Benchmark for Ba4YCu3O9 (Pm-3n)

Volume: calculated: r2SCAN 15.44 Å³/atom | lab: 15.44 Å³/atom (diffraction)